{"compound": "rock-salt NaBr", "method": "r2SCAN meta-GGA", "effective mass of electrons [m_0]": 0.33}
{"compound": "Si2P2O", "space_group": "Cmc2_1, no. 36", "method": "PBE+D3", "effective mass of electrons [m_0]": 0.42}
{"compound": "ordered Ge0.25Si0.75", "space_group": "P3m1, no. 156", "method": "GFN1-xTB (tight binding)", "effective mass of electrons [m_0]": 0.30}
{"compound": "wurtzite ZnO", "space_group": "P63mc", "system": "-2.25% biaxial strain in the (0001) plane", "method": "GLLB-SC", "effective mass of electrons [m_0]": 0.23, "experimental value": "unstrained ZnO (P63mc): electron mass = 0.3 m_e"}
{"compound": "zinc-blende AlP", "system": "+2.4% axial strain in the [001] direction", "method": "DFT-LDA", "effective mass of electrons [m_0]": 0.32}
{"compound": "GaAl2P2As", "space_group": "P3m1, no. 156", "system": "+2% (0001) biaxial strain", "method": "GLLB-SC", "effective mass of electrons [m_0]": 0.17}
{"compound": "zinc-blende CdS", "system": "-2.25% (111) biaxial strain", "method": "DFT (PBEsol)", "effective mass of electrons [m_0]": 0.11, "experimental value": "unstrained CdS (phase not stated): electron mass = 0.204 m_e (300 K, zincblende and wurtzite not distinguished)"}
{"compound": "ordered Mg0.5Zn0.5Se", "space_group": "R-3m, no. 166", "method": "PW91", "effective mass of electrons [m_0]": 0.21}